First-principles data

Crystal & Symmetry & System & Method & Result & experiment \\
\hline
HfNb₂TiC₄ & P2/m & - & HSE & N(E) within ~0.2 eV of E_F 0.258 states/eV per atom & - \\
SnCd₃SSe₃ & R3m & at 1.5 GPa & GGA-PBEsol & N(E) within ~0.2 eV of E_F 0.132 states/eV per atom & - \\
TaPt & P4/mmm & - & DFT-LDA & N(E) within ~0.2 eV of E_F 0.547 states/eV per atom; average Fermi velocity 6.435 10⁵ m/s; Hill shear modulus 136.2 GPa; Hill-averaged Young's modulus 353.0 GPa; elastic stiffness coefficient c11 528.7 GPa; elastic stiffness coefficient c12 114.1 GPa & - \\
Co4Ga3Ge & P4/mmm & - & HSE & N(E) within ~0.2 eV of E_F 0.317 states/eV per atom; spin polarization ratio near the Fermi energy -16.72 %; maximum local spin moment 1.075 μ_B & - \\
GaB₄N₄Sb & Imm2 & - & DFT-LDA & N(E) within ~0.2 eV of E_F 0.124 states/eV per atom & - \\
La₂Ni₃Ge & P6̄m2 & - & HSE & N(E) within ~0.2 eV of E_F 0.450 states/eV per atom & - \\
L12 VPt₃ & - & uniaxially strained by -1.5% along [001] & r²SCAN+rVV10 & N(E) within ~0.2 eV of E_F 0.949 states/eV per atom; spin polarization ratio near the Fermi energy 63.74 %; maximum local spin moment 1.671 μ_B; E(ε) − E(0) 2.650 meV per atom; stress along the uniaxial loading direction (positive for tension) -3.753 GPa & unstrained VPt3 (phase not stated): ordered moment = 1 μB (for V, 1.7 K, atomically ordered) \\
Sc₂SiSe & R3̄m & - & GGA-PBEsol & N(E) within ~0.2 eV of E_F 0.281 states/eV per atom; average Fermi velocity 4.802 10⁵ m/s & - \\
Ca₂AuMg & P4/mmm & - & GGA-PBEsol & N(E) within ~0.2 eV of E_F 0.795 states/eV per atom; average Fermi velocity 4.849 10⁵ m/s; Hill shear modulus 18.14 GPa; Hill-averaged Young's modulus 47.03 GPa; elastic stiffness coefficient c11 62.12 GPa; elastic stiffness coefficient c12 17.94 GPa & - \\
VRu2Hg & Fm-3m & at 10 GPa & HSE & N(E) within ~0.2 eV of E_F 0.943 states/eV per atom; average Fermi velocity 3.113 10⁵ m/s & - \\
V₄AlC₂P & P6̄m2 & - & HSE & N(E) within ~0.2 eV of E_F 0.309 states/eV per atom & - \\
BaVN3 & Cmcm & at 16 GPa & r²SCAN+SOC & N(E) within ~0.2 eV of E_F 0.165 states/eV per atom & - \\
TiCoAl & I4mm & uniaxially strained by -0.5% along [001] & DFT-LDA & N(E) within ~0.2 eV of E_F 0.890 states/eV per atom; average Fermi velocity 2.374 10⁵ m/s; E(ε) − E(0) 0.162 meV per atom; stress along the uniaxial loading direction (positive for tension) -0.552 GPa & - \\
HfCoGa₅ & P4/mmm & - & WC & N(E) within ~0.2 eV of E_F 0.360 states/eV per atom & - \\
SrPdCd₄ & P6̄m2 & - & GGA-PBEsol & N(E) within ~0.2 eV of E_F 0.524 states/eV per atom; Hill shear modulus 23.75 GPa; Hill-averaged Young's modulus 63.36 GPa; elastic stiffness coefficient c11 84.45 GPa; elastic stiffness coefficient c12 44.62 GPa; elastic stiffness coefficient c13 50.85 GPa & - \\
Pd₇Li & Fm3̄m & - & r²SCAN & N(E) within ~0.2 eV of E_F 1.425 states/eV per atom & - \\
Y₂ZnSi & Amm2 & cell parameters taken from Y₂ZnAl & r²SCAN+SOC & N(E) within ~0.2 eV of E_F 1.020 states/eV per atom; average Fermi velocity 2.669 10⁵ m/s & - \\
ZrRh₂Cu & P4/mmm & - & r²SCAN & N(E) within ~0.2 eV of E_F 0.803 states/eV per atom; average Fermi velocity 3.177 10⁵ m/s; direction-averaged ω_p 4.391 eV; ħω_p,ab 4.637 eV; ħω_p,c 3.853 eV; orientation-averaged ρλ product 11.69 10⁻¹⁶ Ω m² & - \\
Ga₂SeTe₂ & R3̄m & - & DFT-LDA & N(E) within ~0.2 eV of E_F 0.415 states/eV per atom & - \\
TaMoRh₆ & P6̄m2 & - & HSE & N(E) within ~0.2 eV of E_F 0.492 states/eV per atom & - \\
WPdPt & Cmcm & +3.6% biaxial strain in the (100) plane & revTPSS & N(E) within ~0.2 eV of E_F 0.656 states/eV per atom & - \\
Ir₂Pt & I4/mmm & - & WC & N(E) within ~0.2 eV of E_F 1.224 states/eV per atom; average Fermi velocity 4.822 10⁵ m/s & - \\
Co₂B & I4/mcm & - & HSE & N(E) within ~0.2 eV of E_F 0.202 states/eV per atom; spin polarization ratio near the Fermi energy -23.41 %; maximum local spin moment 1.659 μ_B & ordered moment = 0.76 μB (tetragonal I4/mcm, for Co, magnetization) \\
Pd₂In₃ & P3̄m1 & uniaxial [0001] strain of +2.4%, laterally clamped & TM & N(E) within ~0.2 eV of E_F 0.292 states/eV per atom; stress along the uniaxial loading direction (positive for tension) 4.282 GPa & - \\